Comparing methods with experiment: volume

beta-Ba3Ge4. Experiment gives 31.93 Å³/atom (diffraction). Calculations give 32.33 Å³/atom with r²SCAN.

Rb2WO4 (C2/m). In the lab it is 20.38 Å³/atom (diffraction). Calculations give 20.43 Å³/atom with r²SCAN, 20.05 Å³/atom with PBEsol and 21.05 Å³/atom with HSE06.

Ca10Pt7Si3 (P63/mcm). In the lab it is 23.04 Å³/atom (293 K, diffraction). Calculations give 22.98 Å³/atom with r²SCAN.

C14H20O8 (C2). In the lab it is 8.98 Å³/atom (298 K, diffraction). Calculations give 8.45 Å³/atom with r2SCAN+rVV10.

KCrS2 (R-3m). Experiment gives 19.99 Å³/atom (diffraction). Calculations give 20.63 Å³/atom with PBE, 20.7 Å³/atom with SevenNet-0 (machine-learned potential) and 20.41 Å³/atom with r²SCAN.

CsScH2As2O8 (P21/c). Experiment gives 13.90 Å³/atom (293 K, diffraction). Calculations give 13.96 Å³/atom with r²SCAN and 13.64 Å³/atom with r2SCAN+rVV10.

CdY (Pm-3m). In the lab it is 25.72 Å³/atom (diffraction). Calculations give 26.06 Å³/atom with r²SCAN, 26.4 Å³/atom with PET-OMat-S (machine-learned potential) and 24.08 Å³/atom with LDA.

YNb6Sn6 (P6/mmm). Measurements give 20.92 Å³/atom (293 K, diffraction). Calculations give 21.52 Å³/atom with PBE, 21.01 Å³/atom with PBEsol and 21.39 Å³/atom with r²SCAN.